Computed values

Compound & Symmetry & Case & Theory & Remark & Result & experimental value \\
\hline
rhombohedral InAlO$_{3}$ & R32, rhombohedral & tin at the indium position (Sn$_{\mathrm{In}}$), 25% Sn & r2SCAN & doubtful: the k-mesh, or the interpolation on it, may be too coarse & computed width of the largest electronic gap close to E$_{F}$ 2.491 eV & - \\
Ta3NbO10 & Amm2 & N substituting for O (site 3 of 6), 1 in 20 & r2SCAN & doubtful & computed width of the largest electronic gap close to E$_{F}$ 1.323 eV & - \\
rhombohedral MgZnSe$_{2}$ & R3m, rhombohedral & antimony at the magnesium position (Sb$_{\mathrm{Mg}}$), 1 in 7 & PBE & - & computed width of the largest electronic gap close to E$_{F}$ 0.990 eV; computed E$_{gap}$ (HOMO-LUMO) 0.000 eV & - \\
hexagonal HCdOCl & P6$_{3}$mc, hexagonal & neutral cadmium vacancy (V$_{\mathrm{Cd}}$), 32-atom cell & HSE06 & - & computed width of the largest electronic gap close to E$_{F}$ 3.416 eV; computed E$_{gap}$ (HOMO-LUMO) 0.000 eV; net spin magnetic moment per cell 2 μB; highest spin moment of any atom 0.162 μB & - \\
tetragonal Sn$_{2}$Ge$_{5}$Si & I$\bar{4}$, tetragonal & - & mBJ & - & computed width of the largest electronic gap close to E$_{F}$ 0.678 eV; computed E$_{gap}$ (HOMO-LUMO) 0.678 eV & - \\
trigonal Pb$_{6}$SSe$_{3}$Te$_{2}$ & P3m1, trigonal & indium at the lead position (In$_{\mathrm{Pb}}$) (site 6 of 6), 1 in 18 & PBE0 & doubtful: the moment doesn't fit the electron count, so bands are partly filled on this k-mesh & computed width of the largest electronic gap close to E$_{F}$ 0.491 eV; computed E$_{gap}$ (HOMO-LUMO) 0.000 eV; net spin magnetic moment per cell 0.500 μB; highest spin moment of any atom 0.141 μB & - \\
Mo2S3Se & Pmn21 & - & PBEsol & - & computed width of the largest electronic gap close to E$_{F}$ 0.708 eV; computed E$_{gap}$ (HOMO-LUMO) 0.708 eV & Mo2S3Se (alloy, P63/mmc): optical gap 1.79 eV (1 layer, photoluminescence) \\
Li2CuW2O8 & P-1 & - & RPBE & - & computed width of the largest electronic gap close to E$_{F}$ 1.619 eV; computed E$_{gap}$ (HOMO-LUMO) 0.569 eV & - \\
orthorhombic Ba$_{2}$CoO$_{4}$ & Pnma, orthorhombic & neutral oxygen vacancy (V$_{\mathrm{O}}$) (5-fold site), 28-atom cell & LDA+U & not the ground state & computed width of the largest electronic gap close to E$_{F}$ 0.393 eV; computed E$_{gap}$ (HOMO-LUMO) 0.000 eV & - \\
SnTi2S6 & P-3m1 & - & PBE0 & - & computed width of the largest electronic gap close to E$_{F}$ 1.515 eV; computed E$_{gap}$ (HOMO-LUMO) 1.515 eV & - \\
MgCdZn2S4 & P3m1 & Ga substituting for Cd, 1 in 4 & PBEsol & - & computed width of the largest electronic gap close to E$_{F}$ 1.644 eV; computed E$_{gap}$ (HOMO-LUMO) 0.000 eV & - \\
rhombohedral sodium bismuth tetrafluoride & R$\bar{3}$m, rhombohedral & - & LDA & - & computed width of the largest electronic gap close to E$_{F}$ 4.445 eV; computed E$_{gap}$ (HOMO-LUMO) 4.445 eV & - \\